| formula | symmetry | system | functional | calculated E_g [eV] | measured |
|---|---|---|---|---|---|
| Sr-Cu-Ga compound SrCu2Ga | R-3m, rhombohedral | ε = +1% along [0001], all other strain components zero | r2SCAN | 0.00 | - |
| ferroelectric cesium dihydrogen phosphate | - | - | PBE+D3(BJ) | 5.24 | - |
| O3-NaRhO2 | - | - | HSE06 | 3.24 | band gap = 1.8 eV (298 K, UV-vis diffuse reflectance) |
| Mn-Ag-Cu compound Mn3Ag2Cu5 | P4/mmm, tetragonal | - | rSCAN | 0.00 | - |
| Hf2Si3C5 | P3m1, trigonal | - | PBEsol | 1.12 | - |
| Co-Pd compound CoPd | Pm-3m, cubic | - | RPBE | 0.00 | Pd0.5Co0.5 (alloy): band gap = 0 eV (metallic, no gap) |
| Sr3FeWO7 | I4mm | +5.4% shear strain between [001] and [110] | PBE | 0.00 | - |
| gallium aluminum arsenide (GaAlAs2) | Cm, monoclinic | - | HSE06@PBE | 1.67 | - |
| indium gallium aluminum nitride (In2GaAlN4) | Cm, monoclinic | +2.25% [100] uniaxial strain | PBE | 0.64 | - |
| iron zinc oxide (Fe5ZnO8) | F-43m, cubic | +1.2% [110] uniaxial strain | PBE | 0.00 | - |
| HgMg2S2Se | Imm2, orthorhombic | - | HSE06@PBE | 2.22 | - |
| bismuth (Bi) | I41/amd, tetragonal | - | PBE | 0.00 | Bi (phase not stated): band gap = 0.8 eV (monolayer, planar honeycomb bonded to SiC(0001), topologically nontrivial gap) |
| matlockite-type SrFCl | P4/nmm, tetragonal | - | HSE06@PBE | 7.39 | - |
| trirutile zinc tantalate | - | - | WC | 2.78 | ZnTa2O6 (Pbcn): band gap = 4.36 eV |
| NbTiSe3Te | P3m1 | +1.5% biaxial strain in the (0001) plane, other dimensions held | r2SCAN | 0.00 | - |
| Nb2CN | P-3m1, trigonal | +2% (0001) biaxial strain, out-of-plane dimension fixed | PBE | 0.00 | - |
| alpha-Ga2O3 | R-3c | +0.8% biaxial strain in the (0001) plane | HSE06@PBE | 4.25 | unstrained Ga2O3 (α, corundum, R-3c): band gap = 5.1 eV |
| BiSbS3 | - | sheet | WC | 0.60 | - |
| Al2SeS | P-6m2 | on the lattice of Ga2SeS | HSE06@PBE | 1.74 | - |
| Sb3InSe2Te4 | - | isolated sheet, uniaxially strained in-plane by +1.5%, normal to a shortest lattice vector | HSE06@PBE | 0.88 | - |
| Rb2CdSeSO6 | R-3m, rhombohedral | - | PBE | 2.90 | - |
| Cs2AgGaCl6 | P-3m1 | - | PBE | 2.36 | - |
| Bi8Se3P | P3m1, trigonal | - | rVV10 | 0.00 | - |
| hafnium tin oxide (HfSnO4) | Cmmm, orthorhombic | (001)-plane biaxial strain: +2% | PBEsol | 2.12 | - |
| Si2GeSn | P-4m2 | +2.4% biaxial strain in the (001) plane | HSE06 | 0.54 | - |
| hafnium oxide (Hf8O13) | R-3, rhombohedral | in the Ti8O13 lattice | vdW-DF2 | 0.20 | - |
| cerium rhodium phosphide (CeRh2P2) | P4/nmm, tetragonal | - | PBEsol | 0.00 | - |
| BiSb3Te6 | R3m, rhombohedral | -4.5% (0001) biaxial strain, out-of-plane dimension fixed | r2SCAN+rVV10 | 0.00 | unstrained BiSb3Te6 (alloy, R-3m): band gap = 0.17 eV (FTIR absorption edge) |
| cubic perovskite cesium lead chloride | - | - | r2SCAN | 2.32 | - |
| GaAlB2N4 | Cm, monoclinic | - | GW (G₀W₀@PBE) | 5.49 | - |
| B1 lithium fluoride | - | at 7.5 gigapascals | PBE0@PBE | 13.31 | LiF (NaCl structure, Fm-3m) at ambient pressure: band gap = 13.6 eV |
| In-Ga-Bi compound InGa2Bi3 | I-4m2, tetragonal | (001)-plane biaxial strain: +3% | r2SCAN | 0.00 | - |